Simulation summary

Calculations on AuAgSn in P4/nmm with DFT (LDA) yield a density of states within about 0.2 eV of the Fermi energy of 0.342 states/eV per atom.

Calculations on Zr2SnSSe5 in P3m1 with rVV10 yield an elastic stiffness constant C<sub>13</sub> of 12.63 GPa, an elastic stiffness constant C<sub>33</sub> of 39.96 GPa, an elastic stiffness constant C<sub>44</sub> of 8.55 GPa and a Voigt-Reuss-Hill Poisson ratio ν<sub>VRH</sub> of 0.262.

With DFT (r2SCAN), we obtain for ScAgCd<sub>2</sub> in Fm-3m (+0.8% equibiaxial strain in (111)) a length of lattice vector a of 6.828 angstrom, a calculated density of 7.881 g/cm^3, an average distance from each atom to its closest neighbor of 2.929 angstrom, a shortest Cd nearest-neighbour distance of 2.925 angstrom, a longest Cd bond length in the first coordination shell of 2.967 angstrom and a strain perpendicular to the (111) plane of -0.407 %.

With DFT (LDA), we obtain for MoNi in Pmma a theoretical VBM–CBM gap of 0.0 eV.

Calculations on W<sub>8</sub>Al<sub>3</sub>B in P422 with hybrid DFT (HSE06) yield an average volume per atom of 14 Å³/atom.

Calculations on FrYSe<sub>2</sub> in R-3m (ε_[11-20] = -0.8%, uniaxial) with DFT (r2SCAN) (remark: without LO-TO splitting) yield an ω<sub>max</sub>(Γ) of 204 cm^-1.

With DFT-PBEsol, we obtain for LiCeS<sub>2</sub> in R-3m an average volume per atom of 21 Å³/atom.

With hybrid DFT (HSE06), we obtain for Au<sub>2</sub>In<sub>3</sub>Ag in P-4m2 (remark: without LO-TO splitting) an ω<sub>max</sub>(Γ) of 152 cm^-1.

With DFT-PBEsol, we obtain for InGa<sub>2</sub>Sb<sub>3</sub> in Pmm2 an average volume per atom of 31 Å³/atom.

With evGW@r2SCAN, we obtain for LT-TiPtGe (ε_[110] = +1.5%, uniaxial) a theoretical E<sub>g</sub> (direct) of 2.342 eV.

With hybrid DFT (HSE06), we obtain for aluminum nitride in Fm-3m a theoretical E<sub>g</sub> (direct) of 7.287 eV. Experiment gives AlN (F-43m) a smallest direct gap of 5.93 eV (film, spectroscopic ellipsometry).

Calculations on Pb<sub>3</sub>Ge<sub>2</sub>Si in P3m1 with PET-OMat-S (machine-learned potential) yield a VRH shear modulus G of 23.89 GPa, a polycrystalline Young's modulus (Hill) of 59.90 GPa, an elastic stiffness constant C<sub>11</sub> of 76.36 GPa, an elastic stiffness constant C<sub>12</sub> of 24.87 GPa, an elastic stiffness constant C<sub>13</sub> of 20.52 GPa and an elastic stiffness constant C<sub>33</sub> of 79.79 GPa.